* Au5Sn (R32), at 20 GPa: vdW-DF-cx volume per atom 16.4 A^3/atom [expt.: Au5Sn (R32) at ambient pressure: volume = 17.88 Å³/atom (diffraction)]
* Cs2Mg2SbBi (P4mm, #99): optPBE-vdW volume per atom 38.1 A^3/atom
* Hf4N2AsTe (P-6m2, #187): optB88-vdW volume per atom 16.3 A^3/atom
* Co2MoSi3 (P-4m2, #115): HSE volume per atom 13.2 A^3/atom
* Ta2NbRu6Pt3 (C2/m, #12), P = 8 GPa: GGA-PBEsol volume per atom 14.2 A^3/atom
* α-Ta2C (P-3m1, #164): HISS volume per atom 13.6 A^3/atom [expt.: volume = 13.77 Å³/atom (293 K, diffraction)]
* CdAlSbO (Cm, #8): r²SCAN volume per atom 22.5 A^3/atom
* HfPdCuGe2 (I-4m2, #119): HSE12s+SOC volume per atom 16.0 A^3/atom
* CuAg3In (Cm, #8): GGA-PBEsol volume per atom 16.5 A^3/atom
* ScSiTe3 (P-31m, #162): PET-OMat-S+D3(BJ) (machine-learned potential) volume per atom 28.8 A^3/atom
* Si4GeSn3 (Pmm2), at 0.5 GPa: SCAN+rVV10 volume per atom 24.9 A^3/atom
* TiPdNiSn (F-43m): MACE-MPA-0 (machine-learned potential) volume per atom 15.7 A^3/atom